Computed values

Compound, Symmetry, System, Method, Result, lab value
RhAl₃, P6̄m2, -, PBEsol, average DOS within approximately ±0.2 eV of the Fermi level 0.462 states/eV per atom; Hill shear modulus 33.28 GPa; E_Hill 90.79 GPa; C11 171.2 GPa; C12 77.87 GPa; C13 68.53 GPa, -
delafossite CuGaO2, R-3m, +2.4% biaxial strain in the (0001) plane, PBEsol, average volume per atom 11 Å^3/atom, unstrained CuGaO2 (R-3m): volume = 11.32 Å³/atom (diffraction)
MoAg₂, Immm, in the MoPt₂ lattice, MS2, net magnetic moment μ 0.3 μ_B/atom, -
rock-salt LiBr, Fm-3m, -, PBEsol, K_0 29 GPa, bulk modulus = 26.3 GPa (4.2 K)